Computed values

At the r2SCAN level, hexagonal diamond Si (+1% axial strain along [0001] at fixed cross-section) shows a strain energy per atom of 1.405 meV/atom and a uniaxial stress σ (positive in tension) of 2.227 GPa.

At the PET-OMat-S (machine-learned potential) level, ZnCuSr2 [#160] shows a wavenumber of the lowest-lying optical phonon at the Brillouin zone centre (negative if imaginary) of 70.00 cm^-1.

At the PET-MAD-S 1.6 (machine-learned potential) level, Mg4N2BrI [#166] shows a formation energy from the elements of -1.02 eV/atom.

According to PBEsol, GaRbGeBr6 [#149] (remark: without LO-TO splitting) has a highest Γ-point phonon frequency of 209 cm^-1.

According to HSE06, GaInKNaF6 [#216] (under +4.5% shear between [001] and [110]) has a calculated min. direct gap of 5.235 eV, a strain energy per atom of 1.411 meV/atom and a stress in shear of 0.695 GPa.

According to PBEsol, LiZn2GaS4 [I-42m] has a K0 of 63 GPa.

According to r²SCAN+SOC, GaAuHf4N2 [#187] has a density of electronic states g(E) within roughly 0.2 eV on either side of the Fermi level of 0.316 states/eV per atom.

At the PBEsol level, LaLu5WO12 [P1] (remark: doubtful) shows a conduction-band effective mass of 3.00 mₑ.

According to HSE06, FeSb2 [#140] has a calculated E_gap of 0.00 eV. Experimentally, FeSb2 (Pnnm) has a band gap of 0.05 eV.

According to HSE12+SOC, In4NAs3 [Amm2] has a calculated E_gap of 0.00 eV.

According to PBEsol, cubic CsCdCl3 [Pm-3m] has an average volume per atom of 28.3 A^3/atom. Experimentally, CsCdCl3 (Pm-3m) has a volume of 28.12 Å³/atom (diffraction).

At the LDA level, CoGe2 [#225] (constrained to the CoSi2 lattice) shows a wavenumber of the lowest-lying optical phonon at the Brillouin zone centre (negative if imaginary) of 244.0 cm^-1.

At the r2SCAN level, SnPb3S4 [#166] (external pressure of 4 GPa) (remark: without LO-TO splitting) shows a highest Γ-point phonon frequency of 253 cm^-1.

At the PBEsol+DMFT level, Ni2SiO4 [#227] ((110) plane strained biaxially by -0.8%) shows a maximum PM-phase persistent d-shell moment of 1.876 Bohr magnetons and a highest instantaneous on-site magnetic moment of the d electrons of 1.908 Bohr magnetons.

According to DD-PBE0, chalcopyrite AlAgS2 [#122] has a calculated min. direct gap of 3.238 eV. In the lab, AlAgS2 (I-42d) shows a band gap of 3.13 eV (single crystal, room-temperature gap).

At the HSE06 level, CaMg [Pm-3m] shows a density of electronic states g(E) within roughly 0.2 eV on either side of the Fermi level of 0.726 states/eV per atom and an average Fermi velocity of 7.040 10⁵ m/s.

At the r2SCAN level, In4NAs2Bi [#156] shows a density of electronic states g(E) within roughly 0.2 eV on either side of the Fermi level of 0.165 states/eV per atom.

According to HSE06, AuLa2Si [#47] has a formation energy from the elements of -0.70 eV/atom.

At the PBEsol level, Al5Ni [#140] shows an average volume per atom of 15.5 A^3/atom.

According to r2SCAN, MnSiAl [#131] has a density of electronic states g(E) within roughly 0.2 eV on either side of the Fermi level of 0.447 states/eV per atom, a near-EF spin polarization of 12.39 % and a maximum atom-resolved spin moment of 1.961 Bohr magnetons.

At the rMS-RPBEl level, TeO2 [#43] (external pressure of 15 GPa) shows an average volume per atom of 12.9 A^3/atom. Measurements on TeO2 (P41212) at ambient pressure find a volume of 14.70 Å³/atom (diffraction).

According to PBEsol, PdCu2Ag [P4/mmm] (remark: doubtful: differences from other cells or methods may come from unequal k-meshes, smearings or other settings) has a mean linear expansion coefficient α at room temperature of 13.47 ×10⁻⁶ K⁻¹ and a Grüneisen parameter at room temperature of 2.179.

At the HSE03 level, Al3Ga2As5 [#8] (-0.8% strain applied along the [100] axis) shows an average volume per atom of 22.9 A^3/atom.

At the PBEsol level, SnSrO3 [#74] shows a wavenumber of the lowest-lying optical phonon at the Brillouin zone centre (negative if imaginary) of 79.06 cm^-1, an average ε∞ of 4.469 and a long-wavelength index of refraction (isotropic average) of 2.114.